DFT results

HSE06@PBE predicts that Mg2SnGeO6 (R3) has a calculated smallest direct gap of 4.710 eV.

r2SCAN+rVV10 predicts that Zn4Sn2SiGeO12 (R3) has a calculated smallest direct gap of 2.540 eV.

PBE0@PBE gives SnGe2N4 (P21/m) (-1.5% biaxial strain in the (100) plane) a calculated smallest direct gap of 3.319 eV.

PBE0@PBE gives ordered Hf0.75Zr0.25O2 (P-4m2) (-2.4% biaxial strain in the (001) plane) a calculated smallest direct gap of 7.200 eV.

HSE06 predicts that InAlO3 (R3m) has a calculated smallest direct gap of 4.138 eV.

WC gives Sc5InN6 (C2/m) (+0.5% biaxial strain in the (100) plane) a calculated smallest direct gap of 1.238 eV.

HSE06@PBE gives Mg2SnSiN4 (I-4) (-1.6% uniaxial strain along [001]) a calculated smallest direct gap of 3.557 eV.

r²SCAN gives In3GaTe2Se2 (C2) (-0.8% uniaxial strain along [001]) a calculated smallest direct gap of 0.540 eV.

r²SCAN gives TiWO5 (Pmn21) (+2.25% shear strain between [010] and [100]) a calculated smallest direct gap of 1.825 eV.

GW (G0W0@PBE) predicts that ordered Hf0.25Zr0.75O2 (P-4m2) (+0.8% biaxial strain in the (001) plane) has a calculated smallest direct gap of 5.622 eV.

HSE06@PBE predicts that W2Mo2S5Se3 (Pm) (+2.4% uniaxial strain along [100], other dimensions held) has a calculated smallest direct gap of 1.792 eV.

PBEsol gives CuH (P63mc) (+2% biaxial strain in the (10-10) plane, other dimensions held) a calculated smallest direct gap of 1.442 eV.

revTPSS gives MgPbO2 (P4mm) a calculated smallest direct gap of 2.058 eV.

PBEsol0 predicts that Al2AsSb (R3m) (+1.5% biaxial strain in the (0001) plane, other dimensions held) has a calculated smallest direct gap of 1.688 eV.

HSE03 predicts that magnesium germanium nitride (MgGeN2) (R3m) has a calculated smallest direct gap of 1.413 eV. Measurements on MgGeN2 (Pna21) find a band gap of 4.28 eV (film, optical transmittance).

PBEsol gives hafnium(IV) oxide (HfO2) (P42/nmc) (at 10 GPa) a calculated smallest direct gap of 4.745 eV. Experimentally, HfO2 (phase not stated) at ambient pressure has a smallest direct gap of 5.9 eV.